Simulation summary

MACE-MPA-0 (machine-learned potential) predicts that monoclinic Ba2 Hf2 O8 Zr1 (space group C2/m, No. 12) has a cell volume per atom of 16.9 Å³ per atom.

DFT-r2SCAN predicts that stannite Cu2HgSiTe4 (space group I-42m, No. 121) has a cell volume per atom of 28.0 Å³ per atom.

SevenNet-l3i5 (machine-learned potential) gives cubic Br6 Cs1 Ru1 Tl1 (space group F-43m, No. 216) a cell volume per atom of 34.3 Å³ per atom.

rVV10 predicts that 1T-TaTe2 (space group P-3m1, No. 164) has a cell volume per atom of 28.2 Å³ per atom. In experiments on TaTe2 (C2/m), the volume is 26.32 Å³/atom (diffraction).

DFT-r2SCAN predicts that trigonal C4 Si1 Ta2 Ti1 (space group P3m1, No. 156) ((10-10)-plane biaxial strain: +1%) has a cell volume per atom of 13.0 Å³ per atom.

DFT-PBEsol predicts that monoclinic Ba1 H1 N1 Sr1 (space group Cm, No. 8) ((010)-plane biaxial strain: -2%) has a cell volume per atom of 19.8 Å³ per atom.

DFT (LDA) gives hexagonal N (space group P6_3/mmc, No. 194) a cell volume per atom of 17.6 Å³ per atom.

r2SCAN+D3(BJ) predicts that monoclinic C4H5ClN2O4 (space group P2_1/c, No. 14) (at 6 GPa) has a cell volume per atom of 8.3 Å³ per atom. When C4H5ClN2O4 (P21/c) at ambient pressure is measured, the volume is 10.63 Å³/atom (294 K, diffraction).

DFT-PBEsol predicts that trigonal Ge1 Si1 Sn1 (space group P-3m1, No. 164) has a cell volume per atom of 25.4 Å³ per atom.

rev-vdW-DF2 gives monoclinic Pb7 Se4 Sn1 Te4 (space group Pm, No. 6) ((010)-plane biaxial strain: -0.8%) a cell volume per atom of 31.3 Å³ per atom.

DFT-PBEsol gives hexagonal Cd1 Mg1 Te3 Zn1 (space group P6_3mc, No. 186) a cell volume per atom of 31.6 Å³ per atom.

SOGGA predicts that trigonal Hg5 S2 Te4 Zn1 (space group P3m1, No. 156) (+1% [1-100] uniaxial strain) has a cell volume per atom of 30.0 Å³ per atom.

DFT (LDA) gives MnSi2 (space group P4/mmm) a cell volume per atom of 12.8 Å³ per atom.

DFT-r2SCAN predicts that tetragonal Cs1 F4 Rb1 (space group I4_1/amd, No. 141) has a cell volume per atom of 19.3 Å³ per atom.

DFT-PBEsol predicts that monoclinic Bi1 Cu4 In3 (space group C2/c, No. 15) has a cell volume per atom of 18.8 Å³ per atom.

PET-OMat-S (machine-learned potential) predicts that orthorhombic Hf2 Ni1 Si4 Ta1 (space group Pmm2, No. 25) has a cell volume per atom of 15.8 Å³ per atom.

r2SCAN+D3(BJ) predicts that triclinic C18H4Cl4As4S4 (space group P-1, No. 2) has a cell volume per atom of 15.9 Å³ per atom.

PET-MAD-S 1.6 (machine-learned potential) gives tetragonal Pb2 Si13 Sn1 (space group P-42m, No. 111) ((001)-plane biaxial strain: +2.4%) a cell volume per atom of 23.8 Å³ per atom.

SCAN gives tetragonal Ta1 Ti1 (space group P4/nmm, No. 129) ((100)-plane biaxial strain: +3%) a cell volume per atom of 17.7 Å³ per atom.

DFT-PBEsol gives L12 Mn3Ge (space group Pm-3m, No. 221) ((111)-plane biaxial strain: +0.8%) a cell volume per atom of 11.7 Å³ per atom.

PET-OMat-S (machine-learned potential) gives CoGeNi2Si4 (space group Pmm2) a cell volume per atom of 13.2 Å³ per atom.

DFT-HSE06 gives monoclinic Ca1 Pb1 Sn1 Sr1 Te4 (space group P2/m, No. 10) (+2% [010] uniaxial strain) a cell volume per atom of 34.8 Å³ per atom.

DFT-r2SCAN gives Ge4SSe2Te (space group P4/mmm) a cell volume per atom of 22.8 Å³ per atom.

DFT-PBEsol gives cubic Cu1 Pt1 Sc1 Zn1 (space group F-43m, No. 216) a cell volume per atom of 15.0 Å³ per atom.